Simulation summary

crystal	space group	system	lab value	method	remark	result
(010)-oriented NaO3 surface	Imm2, orthorhombic	16.2 Å slab	-	HSE03	-	calculated bandgap 0.0 eV
MoFe2Al	Fm-3m	(110) surface, 10.2 Å film	-	GGA-PBEsol	not the ground state	vacuum work function 4.8 eV
V4CuNi3	Fmm2, orthorhombic	-	-	SevenNet-l3i5 (machine-learned potential)	-	average volume per atom 12 Å^3/atom
tetragonal PbTiO3	P4mm	Er substituting for Ti, 1 in 8	-	HSE	-	calculated occupied-unoccupied gap 0.000 eV
Heusler MnCo2Ge	-	As-for-Mn substitution (As_Mn), 25% As substitution	-	LDA+SOC	-	density of states within about 0.4 eV of the Fermi energy 0.674 states/eV per atom; net magnetic moment of the simulation cell (spin only) 17.85 μ_B; maximum spin magnetic moment on a single atom 3.086 μ_B; maximum magnitude of the site-projected orbital moment 0.035 μ_B
A15 Ti3Au	-	Co-for-Au substitution (Co_Au), 25% Co substitution	-	r²SCAN	-	cell length a 5.039 Å; average of the 12 shortest interatomic distances from the doping site 2.754 Å; lattice volume change on a per-atom basis -2.666 %
CsCl-type SmRh	-	-	volume 20.82 Å³/atom (diffraction)	PET-OMat-S (machine-learned potential)	-	average volume per atom 21 Å^3/atom
Ba2CdAsBi	Cmc21	Si substituting for As, 1 in 6	-	HSE	doubtful: it includes the strain energy of another functional's geometry	substitution energy 2.5 eV
(110)-oriented Ca3Zn2Ge4 surface	C2/m, monoclinic	11.7 Å slab	-	HSEsol	-	vacuum work function 3.3 eV
α-TiCr2	-	Co-for-Cr substitution (Co_Cr), 25% Co substitution	-	TM	-	density of states within about 0.4 eV of the Fermi energy 1.130 states/eV per atom
(110)-oriented Hf2ZrNi surface	P4/mmm, tetragonal	8.9 Å slab	-	LDA	-	density of states within about 0.2 eV of the Fermi energy 1.100 states/eV per atom
NiAu2Sn4	C2/m, monoclinic	-	-	HSE	doubtful: it includes the strain energy of another functional's geometry	E_f -0.2 eV/atom
(110)-oriented Co3Ga2 surface	P4/mmm, tetragonal	5.9 Å slab	-	HSE	-	calculated bandgap 0.0 eV
GdZnAsO	P4/nmm	neutral Zn-on-As antisite, 32-atom cell, from the pure elements	-	GGA-PBEsol	doubtful	defect formation enthalpy ΔHf 2.1 eV
vacancy-ordered double perovskite Rb2HfCl6	-	Ta-for-Hf substitution (Ta_Hf), site fraction 1/4	-	MACE-MPA-0 (machine-learned potential)	-	substitution energy 3.1 eV
MgZnAgF5	Cmc2_1, orthorhombic	-	-	PET-MAD-S 1.6 (machine-learned potential)	-	average volume per atom 13 Å^3/atom
Ce2In	P63/mmc	(11-20) surface, 5.4 Å film	-	GGA-PBEsol	-	vacuum work function 3.7 eV
(100)-oriented ordered Sr0.5Ca0.5Te2 surface	P4/nbm, tetragonal	3.4 Å slab	-	N12	-	calculated bandgap 0.9 eV
Mg2Si	Fm-3m, cubic	neutral Mg vacancy defect (Vac_Mg), calculated in a cell of 48 atoms	-	r²SCAN	-	mean radial displacement of the defect's first coordination shell (positive outward) 0.106 Å; largest atomic shift in the host crystal 0.187 Å
Rh3NiZn4	P4/mmm, tetragonal	Ir-for-Rh substitution (Ir_Rh) (8-fold site), site fraction 1/12	-	GGA-PBEsol	-	substitution energy 0.5 eV
Al2B5N7	Cm	neutral B vacancy (site 2 of 3), 42-atom cell	-	GW (G0W0 from r2SCAN)	-	calculated largest spacing between adjacent energy levels near the Fermi level 1.778 eV; calculated occupied-unoccupied gap 1.707 eV
Co2NiCu	I-4m2	neutral Co vacancy (site 2 of 2), 32-atom cell, from the pure elements	-	PET-OMat-S (machine-learned potential)	-	defect formation enthalpy ΔHf 1.6 eV
BaAu2GeS2Se2	P21212	-	-	r²SCAN	-	E_f -0.8 eV/atom
Rh2In3	P-3m1	(0001) surface, 16.4 Å film	-	GGA-PBEsol	-	vacuum work function 4.3 eV